Formula & Symmetry & Case & Functional & Remark & Result & lab value \\
\hline
Zn$_{2}$BaSi & Cmcm, orthorhombic & - & r²SCAN & - & polycrystalline transverse sound velocity 2.400 km s⁻¹; Debye temperature from elastic constants 279.1 K & - \\
Ag2Se & Cmcm & - & HSE12s & - & computed band gap 1.39 eV & Ag2Se (P212121): band gap 0.08 eV (293 K) \\
C$_{26}$H$_{10}$N$_{4}$ & P$\bar{1}$, triclinic & at 8 GPa & r²SCAN+rVV10 & doubtful: the cell isn't fully relaxed & average volume per atom 8.2 Å3/atom & C26H10N4 (P-1) at ambient pressure: volume 12.45 Å³/atom (100 K, diffraction) \\
Ba2LaTaO6 & P21/c & - & r²SCAN & - & computed band gap 4.11 eV & - \\
rock salt GaTe & Fm$\bar{3}$m, cubic & +1.5% uniaxial strain along [001] & PBEsol & - & average volume per atom 24.6 Å3/atom & unstrained GaTe (C2/m): volume 29.94 Å³/atom (diffraction) \\
K4Na2SbBi & P-6m2 & -2.4% uniaxial strain along [1-100] & PBEsol & - & average volume per atom 37.0 Å3/atom & - \\
PtCrF$_{6}$ & P$\bar{3}$1c, trigonal & on the lattice of CoPtF6 & r²SCAN+rVV10 & - & magnetization M 0.50 Bohr magnetons per atom & - \\
MoH$_{3}$F$_{3}$ & R3m, rhombohedral & - & rev-vdW-DF2 & - & hole eff. mass (directional harmonic avg.) 1.484 m₀ & - \\
Ga$_{4}$Ca$_{2}$Ba & Immm, orthorhombic & - & r²SCAN & - & computed band gap 0.00 eV & - \\
W3Co2Al3 & P-62m & - & LDA & - & density of states within about 0.2 eV of the Fermi energy 0.633 states/eV per atom & - \\
C$_{18}$H$_{4}$F$_{4}$N$_{4}$S$_{4}$ & P$\bar{1}$, triclinic & at 2 GPa & HSE06+D3 & - & conduction-band effective mass 0.98 m₀ & - \\
SnCr$_{3}$ & Pm$\bar{3}$n, cubic & on the lattice of Cr3Al & r²SCAN & - & ⟨d$_{NN}$⟩ 2.343 Å; average distance from the Sn site to its 12 nearest neighbors 2.544 Å & - \\